[PBEsol+SOC] GdRuO4 (001) in P2_1/c, #14, d_slab = 3.6 Å (remark: not the ground state): electron affinity (EA) = 4.42 eV
[HSEsol] Cu2CdSiS2Te2 (110) in Fmm2, #42, d_slab = 5.8 Å: electron affinity (EA) = 4.64 eV
[rVV10] molybdenum ditelluride (MoTe2) in P-6m2, #187, atomically thin sheet, 1 ML: electron affinity (EA) = 3.98 eV [lab value: MoTe2 (P63/mmc): electron affinity 4.14 eV (film, 5.6 nm, UPS valence edge combined with the Tauc gap)]
[HISS+SOC] MgCd2Zn2S5 in Imm2, (010) surface, 7.9 Å film: electron affinity (EA) = 3.50 eV